Simulation summary

According to PET-OMAD-S (machine-learned potential), AgInPBr (space group P2/m) has a volume of 22 Å^3/atom.
At the r2SCAN+rVV10 level, GaB2N3 (space group Cmcm) shows a volume of 10 Å^3/atom.
According to PET-OMAD-S (machine-learned potential), Pt2Ge (space group P6_3/mmc) has a volume of 15 Å^3/atom.
According to PBE, L12 MnZn3 (space group Pm-3m) (remark: not the ground state) has a volume of 14 Å^3/atom. As measured, MnZn3 (Pm-3m) has a volume of 14.38 Å³/atom (diffraction).
At the PBEsol level, Sc2InGaAl2N6 (space group C2) (C2 ordered phase, 71% dissimilar pairs) shows a volume of 10 Å^3/atom.
At the MACE-MPA-0 (machine-learned potential) level, Hf4CNS2 (space group P312) shows a volume of 15 Å^3/atom.
At the r²SCAN level, InGaS2 (space group P4/mmm) shows a volume of 20 Å^3/atom.
At the PBEsol level, LuMnHg2 (space group P4/mmm) (+2% (100) biaxial strain) shows a volume of 20 Å^3/atom.
According to LDA, TaNbO5 (space group I4mm) has a volume of 19 Å^3/atom.
At the PET-MAD-S 1.6 (machine-learned potential) level, GaAl3O6 (space group Cm) (-1% (100) biaxial strain) shows a volume of 10 Å^3/atom.
According to LDA, ScInN2 (space group P4/mmm) (-1% [110] uniaxial strain) has a volume of 12 Å^3/atom.
At the PBE level, Bi (space group P4/nmm) shows a volume of 35 Å^3/atom. When Bi (R-3m) is measured, the volume is 35.38 Å³/atom (diffraction).